Simulation summary

| Crystal | Space group | Case | Method | Remark | Result | expt. |
|---|---|---|---|---|---|---|
| hexagonal-diamond Ge | P63/mmc | sheared by +1.5% between the [0001] and [1-100] axes | DFT (r2SCAN) | doubtful: the gap is so narrow that the bands may be crossed or inverted | computed Eg^dir 0.056 eV | - |
| Sr6AsP2At3 | C2/m | uniaxially strained by -1% along [100] | DFT (PBEsol) | - | computed Eg^dir 1.506 eV | - |
| Ca2SiS4 | P21/m | - | TM | - | computed Eg^dir 2.879 eV | - |
| Sc2AlGaN4 | Pm | - | DFT (PBEsol) | - | computed Eg^dir 2.635 eV | - |
| CO2 | Pbcn | - | HSE12s | - | computed Eg^dir 8.642 eV; mh* (harmonic average over directions) 3.387 m0 | - |
| LaAg5Se4 | C2/m | - | DFT (r2SCAN) | doubtful: the gap is so narrow that the bands may be crossed or inverted | computed Eg^dir 0.056 eV | - |
| C14H12N2O4 | P-1 | - | HSE06+D3(BJ) | - | computed Eg^dir 4.045 eV | - |
| Ag3LaGa2O6 | C2/m | +2% [100] uniaxial strain, lateral dimensions fixed | r2SCANh+SOC | - | computed Eg^dir 2.078 eV | - |
| CdZn5STe3Se2 | Pm | - | M08-HX | - | computed Eg^dir 4.037 eV | - |
| HfRuCl6 | P-31m | - | hybrid DFT (HSE06) | - | computed Eg^dir 3.129 eV | - |
| C8H9NO | P-1 | - | evGW0@r2SCAN | - | computed Eg^dir 6.333 eV | - |
| ordered Sn0.25Ge0.75S | R-3m | in the SnGe3Se4 lattice | hybrid DFT (HSE06) | - | computed Eg^dir 0.338 eV | Sn0.25Ge0.75S (Pnma): smallest direct gap 1.43 eV (nanostructure, diffuse reflectance) |
| Sn4Ge4SeSTe6 | Pm | (001) in-plane biaxial strain of -2% | hybrid DFT (HSE06) | - | computed Eg^dir 0.346 eV; energy difference ΔE with respect to the unstrained lattice 5.174 meV/atom; mean biaxial stress (tension positive) -1.605 GPa | - |
| PdS2Br6 | P-1 | - | r2SCAN+rVV10 | - | computed Eg^dir 1.322 eV | - |
| RbAsH4 | C2 | - | DD-r2SCANH | - | computed Eg^dir 4.527 eV | - |
| Y3InS6 | Cmc21 | uniaxially strained by -2.25% along [100] | BLYP | - | computed Eg^dir 2.083 eV | - |
| C6H14N4O4S2 | P-1 | - | PBEsol+D3(BJ) | - | computed Eg^dir 2.378 eV | - |
| KSrHgSb | P-43m | - | DD-r2SCANH | - | computed Eg^dir 1.564 eV | - |
| Ca2SnSiP4 | I-4 | - | GLLB-SC | - | computed Eg^dir 2.973 eV | - |
| C18H14O2S2 | P-1 | at 2 GPa | SCC-DFTB+LJ (tight binding) | - | computed Eg^dir 1.290 eV | - |
| SrHOCl | P63mc | - | optB88-vdW | - | computed Eg^dir 5.058 eV | - |
| Li2CdSiS2Se2 | Cc | (001) in-plane biaxial strain of -1.5% | HSE12 | - | computed Eg^dir 3.457 eV | - |
| LaTaO4 | I41/a | at 20 GPa | optB88-vdW | - | computed Eg^dir 4.566 eV | - |
| Ba3ZnS4 | R-3c | - | DD-PBE0 | - | computed Eg^dir 3.227 eV | - |